r2SCAN run on CuTa2W5 [Pm, #6] finished: density of electronic states g(E) within roughly 0.2 eV on either side of the Fermi level = 0.512 states/eV per atom
HSE06+BSE run on anticotunnite lithia finished: median of the energy distribution of optical transitions = 7.774 eV
PET-OMAD-S (machine-learned potential) run on CsAgCdS2 [P2/c, #13] finished: incompressibility = 20 GPa
PBEsol run on TiTa5NiPt [Pmm2, #25] finished: E_form = -0.31 eV atom⁻¹
optB88-vdW run on Co4Pd [R-3m], spins ferromagnetic finished: computed E_gap = 0.00 eV
PBEsol run on LiOsCl6 [R-3m], at 1 GPa finished: computed E_gap = 0.00 eV
PBEsol run on NaSbS2 (sodium antimony disulfide) [C2/m, #12], (001) biaxial strain, ε = -1.5% finished: mean atomic volume = 21.9 A^3/atom [experiment: unstrained NaSbS2 (P-1): volume = 23.95 Å³/atom (diffraction)]
LDA run on CrWPt6 [P-6m2] (remark: doubtful: it includes the strain energy of another functional's geometry) finished: E_form = -0.18 eV atom⁻¹
MACE-MPA-0 (machine-learned potential) run on Ti3Mo5 [Cmmm, #65] finished: mean atomic volume = 15.8 A^3/atom
PBEsol run on Li2MoS4 [Fd-3m, #227] finished: mass per unit volume = 2.900 g/cm^3, mean NN distance = 2.305 Å, cell length a = 10.29 Å, average distance from the S site to its first coordination shell = 2.188 Å
r2SCAN run on HfVCoSi2 [I-4m2] (remark: doubtful: it relaxed to a cell whose proportions differ from the given one's by over 8%) finished: net magnetization = 0.76 μB per atom
HSE06 run on RbZnAuTe2 [Cmme, #67] finished: mean atomic volume = 34.4 A^3/atom
r2SCAN run on Ba2Ag2ZnO2Se2 [I4/mmm, #139] finished: harmonic mean of the directional hole effective masses = 0.441 m_0
vdW-DF2 run on Ag8Ga [I4/mmm], on the lattice of Ag8Pb (remark: doubtful) finished: density of electronic states g(E) within roughly 0.2 eV on either side of the Fermi level = 0.358 states/eV per atom
HSE06 run on YbIn [Pm-3m] (remark: doubtful) finished: density of electronic states g(E) within roughly 0.2 eV on either side of the Fermi level = 0.429 states/eV per atom
PET-OMAD-S+D3(BJ) (machine-learned potential) run on gray As [R-3m], -2% uniaxial strain along [1-100] (remark: doubtful: it relaxed to a cell whose proportions differ from the given one's by over 8%) finished: strain energy per atom = 2.391 meV per atom, uniaxial normal stress (compression negative) = -1.927 GPa